formula	symmetry	method	result	observed
half-Heusler TiNiSn	F-43m	PBE0	calculated bandgap energy 1.26 eV	-
NaCl-type TbN	-	BEEF-vdW	lattice parameter a 4.956 Å	a = 4.933 Å (NaCl type)
rock-salt SrS	-	GGA-PBE	ε_inf 4.63	electronic permittivity 4.4 (rock-salt)
catangasite (Ca3Ga3TaSi2O14)	-	PBE+D3	lattice parameter a 8.129 Å; cell parameter along the c axis 4.996 Å	a = 8.107, c = 4.982 Å (single crystal, single-crystal X-ray diffraction)